Computed values

Zr2TiCo3Cu6 in Cmcm
functional: EAM (force field)
remark: doubtful: it relaxed to a cell whose proportions differ from the given one's by over 8%
shear modulus (Hill average): 24.75 GPa
Young's modulus (Hill average): 69.66 GPa
highest zone-centre vibration of the computed cell: 312.2 cm⁻¹
energy relative to the Fmmm order: -0.868 meV/atom
Poisson's ratio (Hill average): 0.407
longitudinal speed of sound in a polycrystal: 4.395 km/s

Zr2NiSi3 in P63/mmc, No. 194
functional: SevenNet-0 (machine-learned potential)
shear modulus (Hill average): 68.27 GPa
Young's modulus (Hill average): 180.8 GPa
elastic constant C11: 266.3 GPa
elastic constant C12: 131.8 GPa
elastic constant C13: 114.4 GPa
elastic constant C33: 285.9 GPa

Ag2ZnSiSSe3 in Cm
functional: MACE-MPA-0 (machine-learned potential)
shear modulus (Hill average): 15.49 GPa
Young's modulus (Hill average): 42.07 GPa
Poisson's ratio (Hill average): 0.358
longitudinal speed of sound in a polycrystal: 3.754 km/s
transverse speed of sound in a polycrystal: 1.767 km/s
elastic Debye temperature: 204.7 K

BeCu3O4 in P-43m, No. 215
functional: DFT-PBEsol
remark: doubtful: the cell is unstable against strain in DFT
shear modulus (Hill average): 34.59 GPa
Young's modulus (Hill average): 97.22 GPa
elastic constant C11: 225.1 GPa
elastic constant C12: 143.5 GPa
elastic constant C44: 30.99 GPa
Poisson's ratio (Hill average): 0.405

Hf4AlC2As in P-6m2
functional: MACE-MPA-0 (machine-learned potential)
shear modulus (Hill average): 91.14 GPa
Young's modulus (Hill average): 226.6 GPa
elastic constant C11: 259.0 GPa
elastic constant C12: 90.69 GPa
elastic constant C13: 95.66 GPa
elastic constant C33: 242.6 GPa

Cs3K2AuBi2 in R-3m, No. 166
functional: PET-OMat-S (machine-learned potential)
shear modulus (Hill average): 5.99 GPa
Young's modulus (Hill average): 15.44 GPa
elastic constant C11: 23.43 GPa
elastic constant C12: 9.21 GPa
elastic constant C13: 4.74 GPa
elastic constant C33: 25.70 GPa

RhPdNi2Si2 in P4mm
functional: PET-OMat-S (machine-learned potential)
shear modulus (Hill average): 80.19 GPa
Young's modulus (Hill average): 211.8 GPa
elastic constant C11: 245.0 GPa
elastic constant C12: 167.5 GPa
elastic constant C13: 152.0 GPa
elastic constant C33: 357.3 GPa

CrN2 (chromium dinitride) in P-6m2, No. 187
functional: vdW-DF3-opt1
shear modulus (Hill average): 250.3 GPa
Young's modulus (Hill average): 604.5 GPa
elastic constant C11: 550.3 GPa
elastic constant C12: 166.4 GPa
elastic constant C13: 157.4 GPa

Mg2Ga2Te2Se3 in P-3m1, No. 164
functional: DFT (LDA)
shear modulus (Hill average): 15.20 GPa
Young's modulus (Hill average): 40.64 GPa
elastic constant C11: 71.88 GPa
elastic constant C12: 44.13 GPa
elastic constant C13: 20.63 GPa
elastic constant C33: 64.45 GPa

SmCo3B in Pm-3m, No. 221, on the lattice of SmRh3B
functional: SevenNet-l3i5 (machine-learned potential)
shear modulus (Hill average): 22.18 GPa
Young's modulus (Hill average): 56.42 GPa
elastic constant C11: 93.63 GPa
elastic constant C12: 15.09 GPa
elastic constant C44: 14.83 GPa
Poisson's ratio (Hill average): 0.272

CsMg4SbP2 in P4/mmm, No. 123
functional: DFT (r2SCAN)
shear modulus (Hill average): 17.13 GPa
Young's modulus (Hill average): 42.89 GPa
elastic constant C11: 80.81 GPa
elastic constant C12: 11.98 GPa
elastic constant C13: 10.82 GPa

CaBi2SiO6 in R3, No. 146
functional: SevenNet-l3i5 (machine-learned potential)
shear modulus (Hill average): 27.26 GPa
Young's modulus (Hill average): 74.60 GPa
elastic constant C11: 167.7 GPa
elastic constant C12: 114.3 GPa
elastic constant C13: 49.94 GPa
elastic constant C33: 121.5 GPa

α-O in C2/m, started as C2/c
functional: rVV10
shear modulus (Hill average): 1.89 GPa
Young's modulus (Hill average): 5.06 GPa
largest spin moment on one atom: 0.644 μB
energy relative to the C2/m structure: -3.77 meV/atom
Poisson's ratio (Hill average): 0.343

CoGe in P6/mmm
functional: PET-OMat-S (machine-learned potential)
shear modulus (Hill average): 93.45 GPa
Young's modulus (Hill average): 234.2 GPa
elastic constant C11: 282.3 GPa
elastic constant C12: 94.26 GPa
elastic constant C13: 87.64 GPa
elastic constant C33: 322.6 GPa

CuAu-ordered copper indium sulfide in P-4m2, No. 115
functional: DFT-PBEsol
shear modulus (Hill average): 26.32 GPa
Young's modulus (Hill average): 70.82 GPa
elastic constant C11: 123.8 GPa
elastic constant C12: 41.66 GPa
elastic constant C13: 64.81 GPa
elastic constant C33: 96.50 GPa

Mg2PtO4 in Cmmm
functional: MACE-MPA-0 (machine-learned potential)
shear modulus (Hill average): 54.92 GPa
Young's modulus (Hill average): 141.1 GPa
Poisson's ratio (Hill average): 0.284
longitudinal speed of sound in a polycrystal: 5.362 km/s
transverse speed of sound in a polycrystal: 2.943 km/s
elastic Debye temperature: 432.6 K

GaIn4P2As3 in R3m
functional: PET-OMat-S (machine-learned potential)
shear modulus (Hill average): 28.93 GPa
Young's modulus (Hill average): 73.58 GPa
elastic constant C11: 96.49 GPa
elastic constant C12: 33.69 GPa
elastic constant C13: 28.77 GPa
elastic constant C33: 107.9 GPa

Fe2Co2Pt5Au3 in Cm, No. 8
functional: EAM (force field)
shear modulus (Hill average): 62.13 GPa
Young's modulus (Hill average): 171.2 GPa
Poisson's ratio (Hill average): 0.378
longitudinal speed of sound in a polycrystal: 4.224 km/s
transverse speed of sound in a polycrystal: 1.873 km/s
elastic Debye temperature: 260.9 K

AuCu3-type lanthanum tristannide
functional: MACE-MPA-0 (machine-learned potential)
shear modulus (Hill average): 22.67 GPa
Young's modulus (Hill average): 59.32 GPa
elastic constant C11: 71.27 GPa
elastic constant C12: 41.81 GPa
elastic constant C44: 30.26 GPa
Poisson's ratio (Hill average): 0.308
experiment: Young's modulus = 64 GPa (nanoindentation), C11 = 70.5 GPa (295 K, inelastic neutron scattering), C12 = 42 GPa (295 K, inelastic neutron scattering), C44 = 33.5 GPa (295 K, inelastic neutron scattering)

MoAu3 in I4/mmm, No. 139
functional: SevenNet-0 (machine-learned potential)
shear modulus (Hill average): 13.40 GPa
Young's modulus (Hill average): 39.17 GPa
elastic constant C11: 179.9 GPa
elastic constant C12: 154.9 GPa
elastic constant C13: 162.7 GPa
elastic constant C33: 200.9 GPa

Ti4CuAl in P4/mmm, No. 123
functional: MACE-MPA-0 (machine-learned potential)
shear modulus (Hill average): 46.70 GPa
Young's modulus (Hill average): 124.8 GPa
elastic constant C11: 189.8 GPa
elastic constant C12: 70.05 GPa
elastic constant C13: 116.4 GPa
elastic constant C33: 156.4 GPa

WPd7 in I4/mmm
functional: EAM (force field)
shear modulus (Hill average): 38.54 GPa
Young's modulus (Hill average): 107.7 GPa
elastic constant C11: 198.6 GPa
elastic constant C12: 156.0 GPa
elastic constant C13: 164.8 GPa
elastic constant C33: 199.3 GPa

Pb3CdSe4 in R-3m
functional: PET-OMAD-S (machine-learned potential)
shear modulus (Hill average): 20.18 GPa
Young's modulus (Hill average): 53.69 GPa
elastic constant C11: 75.58 GPa
elastic constant C12: 38.26 GPa
elastic constant C13: 43.51 GPa
elastic constant C33: 72.07 GPa

Ba2UMgS6 in Fm-3m
functional: SevenNet-l3i5 (machine-learned potential)
shear modulus (Hill average): 23.25 GPa
Young's modulus (Hill average): 61.97 GPa
elastic constant C11: 111.5 GPa
elastic constant C12: 36.98 GPa
elastic constant C44: 16.79 GPa
Poisson's ratio (Hill average): 0.333